{"formula": "Al3Ca2Ge", "sg": "R-3m", "xc": "r²SCAN", "mean atomic volume [Å³ per atom]": 20.6}
{"formula": "Gd2CCl", "sg": "P6_3/mmc", "xc": "r²SCAN, quasi-harmonic to first order", "r2SCAN-calculated average linear thermal expansivity at T = 300 K [ppm/K]": 13.4, "average linear thermal expansion coefficient from 300 to 1000 K calculated with r2SCAN [ppm/K]": 14.1, "average Grüneisen parameter at 300 K (r2SCAN)": 1.54, "αV BT (300 K, r²SCAN) [MPa/K]": 2.89}
{"formula": "Sr2ScTaO6", "sg": "P21/c", "xc": "r²SCAN", "modulus of elasticity in shear [GPa]": 91, "Young's modulus E [GPa]": 231}
{"formula": "BiSnLa", "sg": "Cmcm", "xc": "GGA-PBEsol", "crystal density [g/cm^3]": 8.60, "decomposition energy (negative if stable) [meV/atom]": 2, "total DOS at the Fermi energy [per eV per atom]": 0.41}
{"formula": "Ca2GeO4", "sg": "Imma", "experiment": "Ca2GeO4 (Pnma): volume = 14.46 Å³/atom (295 K, diffraction)", "xc": "r²SCAN", "mean atomic volume [Å³ per atom]": 13.3}
{"formula": "CaSc2O4", "sg": "Pnma", "xc": "r²SCAN+rVV10, without spin-orbit coupling, over all directions", "effective mass of electrons [m_e]": 1.04}
{"formula": "ordered W0.5Mo0.5", "sg": "Cmmm", "case": "(112) surface", "xc": "r²SCAN", "surface energy per unit area [J m-2]": 3.50}
{"formula": "Ba8Ti3Nb4O24", "sg": "P3m1", "xc": "r²SCAN", "net magnetization [μ_B/atom]": 0.00}
{"formula": "SnGa2MgN4", "sg": "I-42m", "xc": "AMSET without the carriers' screening of phonons (r²SCAN's bands fitted to HSE06's, with spin-orbit coupling)", "μe (AMSET, 900 K) [cm²/(V s)]": 81, "AMSET power factor at 900 K and optimal electron doping [μW/(cm K²)]": 5.3, "thermoelectric power from AMSET for 10¹⁹ electrons/cm³ at 900 K [uV/K]": -216, "peak n-type ZT at 900 K with an assumed lattice thermal conductivity": 0.36, "μe (AMSET, 900 K, second-best axis) [cm²/(V s)]": 79, "polar optical phonon scattering rate of electrons in the pure crystal at 900 K [per ps]": 96.5}
{"formula": "Pb3Li2Na", "sg": "P6/mmm", "xc": "r²SCAN", "calculated Eg [eV]": 0.00}
{"formula": "Al2C", "sg": "P6_3/mmc", "xc": "HSE", "calculated Eg [eV]": 0.38}
{"formula": "K2CuNbS4", "sg": "Fddd", "xc": "HSEsol", "calculated Eg [eV]": 3.02}